DFT results

CsNaAu2 (P4/mmm) | PET-OMat-S (machine-learned potential) (remark: without LO-TO splitting) | highest optical phonon frequency at Γ 142 1/cm
Mg3Al2N4 (C2/c), -1.5% biaxial strain in the (010) plane | GGA-PBEsol | calculated minimum direct band gap 2.867 eV
PbAlS2F (P4/mmm), sheared by +4.5% between the [001] and [100] axes | PBE+D3 (remark: doubtful; without LO-TO splitting) | highest optical phonon frequency at Γ 402 1/cm
CoPdNi (P3m1), +1.5% biaxial strain in the (11-20) plane | GGA-PBEsol | calculated E_g 0.00 eV
TaW3S2Se6 (Pm), under uniaxial strain of +1.5% in the [001] direction, other dimensions fixed | PBE+D3(BJ) | nearest-neighbor distance averaged over all atoms 2.504 Å | shortest S–neighbor distance in the first coordination shell 2.427 Å | longest center-to-vertex distance in the S coordination polyhedron 2.428 Å
Gd2Fe7P4 (Pmn2_1) | PBE+U | magnetic moment per atom 1.32 μ_B/atom
wurtzite ZnTe (P63mc) | r²SCAN | lowest Γ-point phonon frequency excluding acoustic modes (imaginary reported as negative) 43.37 1/cm
C15 ZrZn2, pressurized to 7.5 GPa | optB88-vdW | density of states N(E) averaged over approximately E_F ± 0.2 eV 1.226 states/eV per atom
zirconium titanate (Cmmm), biaxial ε_∥ = -1.6%, (100) plane | GW (G₀W₀@PBEsol) | calculated minimum direct band gap 3.858 eV; vs experimental value: unstrained ZrTiO4 (alloy, Pbcn): band gap = 3.65 eV (diffuse reflectance at room temperature)
CoPt3Si8 (Cmmm), uniaxially strained by +3% along [001] | GGA-PBEsol | density of states N(E) averaged over approximately E_F ± 0.4 eV 0.206 states/eV per atom
OsRuB4 (Pmm2), +2% biaxial strain in the (001) plane, other dimensions held | GGA-PBE | density of states N(E) averaged over approximately E_F ± 0.2 eV 0.215 states/eV per atom
Mn2PAsS6, two-dimensional crystal | GGA-PBE (remark: doubtful) | valence band maximum below the vacuum level 4.81 eV
WSnS4 (P3m1), in the WSnSe4 lattice | LDA | density of states N(E) averaged over approximately E_F ± 0.2 eV 0.304 states/eV per atom
GaAl2BN4 (P3m1) | GGA-PBEsol | calculated minimum direct band gap 3.326 eV
Cu3TeS3Cl (R3m), +1% biaxial strain in the (0001) plane | GGA-PBEsol | a-axis lattice constant 7.352 Å | unit-cell parameter c 10.06 Å | mass density 4.759 g/cc | nearest-neighbor distance averaged over all atoms 2.298 Å | shortest Cl–neighbor distance in the first coordination shell 2.435 Å | longest center-to-vertex distance in the Cl coordination polyhedron 2.435 Å; vs experimental value: unstrained Cu3TeS3Cl (R3m): a = 7.361, c = 10.401 Å (293 K, diffraction)
BiSbSe2Te (R3m) | LDA | second-order elastic constant C44 34.60 GPa